DFT results

DFT (r2SCAN) gives the (111) surface plane of L12 TiCo3 (space group Pm-3m, cubic) (4.1 Å thin film) (remark: doubtful) a magnetic moment of 0.77 μB per atom.

DFT (r2SCAN) predicts that Ti2SO (space group Imm2) has a calculated band gap of 0.00 eV.

DFT (PBEsol) predicts that Na3Ba3Bi2P (space group P-6) has a formation energy of -0.79 eV per atom.

PBE+D3(BJ) gives neutral Vac_Mo (site 1 of 3) in ordered W0.25Mo0.75S1.5Se0.5 (space group Cm, monoclinic) (supercell of 24 atoms) a calculated gap between filled and empty levels of 0.047 eV.

DFT (PBEsol) predicts that a two-dimensional structure of Sb4P3I3 (remark: doubtful) has an ionization energy of 5.06 eV.

CHGNet 0.3.0 (machine-learned potential) predicts that the (11-20) surface plane of wurtzite ZnS (space group P63mc, hexagonal) (7.7 Å thin film) has a surface energy of 0.39 J/m².

DFT (PBEsol) gives Mn3Sn (space group P63/mmc, hexagonal) a volume of 13.2 Å³ per atom.

WC gives the (100) surface plane of LaScSi (space group I4/mmm, tetragonal) (4.3 Å thin film) (remark: doubtful: it includes the strain energy of another functional's geometry) a surface energy of 1.24 J/m².

DFT (r2SCAN) gives Au substituting for Pd in PtPdSi2 (space group P21/m) (under -3% of biaxial strain in the (010) plane (on the ordered crystal's own axes), 1 in 8) a density of states within about 0.4 eV of the Fermi level of 0.227 states/eV per atom.

DFT (r2SCAN) gives neutral Vac_Hf in NiHfO3 (space group R-3, rhombohedral) (supercell of 40 atoms) a net spin moment of the cell of 12 μB and a largest spin moment on one atom of 1.680 μB.

rev-vdW-DF2 gives a two-dimensional structure of orthorhombic TlI (3 ML) an electron affinity of 3.10 eV. Measurements on TlI (Cmcm) find an electron affinity of 3 eV (p-type).

PBE+D3(BJ) predicts that ordered InAs0.25P0.25Sb0.5 (space group Pm, monoclinic) (remark: doubtful: it includes the strain energy of another functional's geometry) has an energy of mixing from In2PSb and In2AsSb in the P3m1 structure of -0.115 meV/atom.

PBE0@PBE gives Cs2S3 (space group Cmc21) a calculated smallest direct gap of 3.195 eV.

RPBE gives the (10-10) surface plane of α-GaN (11.0 Å thin film) a calculated smallest direct gap of 1.762 eV. In the lab, bulk GaN (P63mc) shows a band gap of 3.3 eV (0 K, direct).

DFT (PBEsol) predicts that Cd3Zn3S5Te (space group P3m1, trigonal) has a lattice constant a of 3.996 Å and a lattice constant c of 20.08 Å.

PBE+D3(BJ) predicts that Ga3Al3AsP2Sb3 (space group P31m, trigonal) has a bulk modulus of 64 GPa.

DFT (PBE) predicts that a neutral Ag vacancy (site 2 of 3) in AuAg5 (space group P-3m1) (24-atom cell, Au-rich) (remark: doubtful: it includes the strain energy of another functional's geometry) has a formation energy of 0.69 eV.

DFT (r2SCAN) predicts that neutral Vac_Pd (next to 12 Pd) in LiPd7 (space group Fm-3m, cubic) (Pd-rich environment, 32 atoms per supercell) has a formation energy of 1.54 eV.

DFT (PBE) gives P substituting for Si (site 4 of 13) in Ge3Si13 (space group P1) (1 in 26) a calculated widest gap near the Fermi level of 0.320 eV and a calculated gap between filled and empty levels of 0.000 eV.

SevenNet-l3i5+D3(BJ) (machine-learned potential) gives ordered In0.5Ga0.5N (space group P-4m2, tetragonal) a bulk modulus of 153 GPa.

DFT (PBEsol) predicts that Zn substituting for Al in β-AlGaO3 (space group C2/m) (25% Zn) has a calculated widest gap near the Fermi level of 2.620 eV and a calculated gap between filled and empty levels of 0.000 eV. As measured, AlGaO3 (alloy, R-3c) has a band gap of 6.45 eV (film, XPS energy-loss onset).

DFT (LDA) gives the (0001) surface plane of C40 MoSi2 (13.1 Å thin film) a calculated band gap of 0.00 eV.

DFT (PBEsol) predicts that neutral Al_Rh in RhCoAl2 (space group P4/mmm, tetragonal) (32-atom supercell, elemental reference states) has a formation energy of 2.49 eV.

revPBE gives the (10-10) surface plane of LiAg (space group P63/mmc, hexagonal) (5.1 Å thin film) a density of states within about 0.2 eV of the Fermi level of 0.332 states/eV per atom.

DFT (PBE) gives the (11-20) surface plane of ordered SnS0.5Se0.5 (space group R-3m, rhombohedral) (4.2 Å thin film) an ionization energy of 4.86 eV.

PBE+D3(BJ) predicts that CsB3H3 (space group Fm-3m) (remark: doubtful: it includes the strain energy of another functional's geometry) has a formation energy of -0.31 eV per atom.

DFT (PBE) predicts that a (001)-oriented slab of NiSi (t ≈ 11 Å, outermost Ni atoms replaced with Pd) has a work function of 4.51 eV.

DFT (PBEsol) gives the (010) surface plane of ordered Hf0.5Zr0.5O2 (space group Pmmn, orthorhombic) (7.2 Å thin film) an electron affinity of 2.37 eV.

PBE+D3(BJ) gives Ga substituting for Sn in TiSnS3Se (space group P3m1) (1 in 4) a lattice constant a of 3.538 Å, a lattice constant c of 11.29 Å, a mean distance from the doped site to its 6 nearest neighbours of 2.469 Å and a change in volume per atom of -3.879 %.

PET-OMAD-S (machine-learned potential) predicts that the (11-20) surface plane of rhombohedral Al4C3 (8.3 Å thin film) has a surface energy of 1.99 J/m².

DFT (r2SCAN) predicts that a two-dimensional structure of CdI2-type HfS2 (3 ML) has an ionization energy of 6.64 eV.

DFT (LDA) gives a two-dimensional structure of InTe (space group P63/mmc, hexagonal) (3 ML) an electron effective mass of 0.11 electron masses.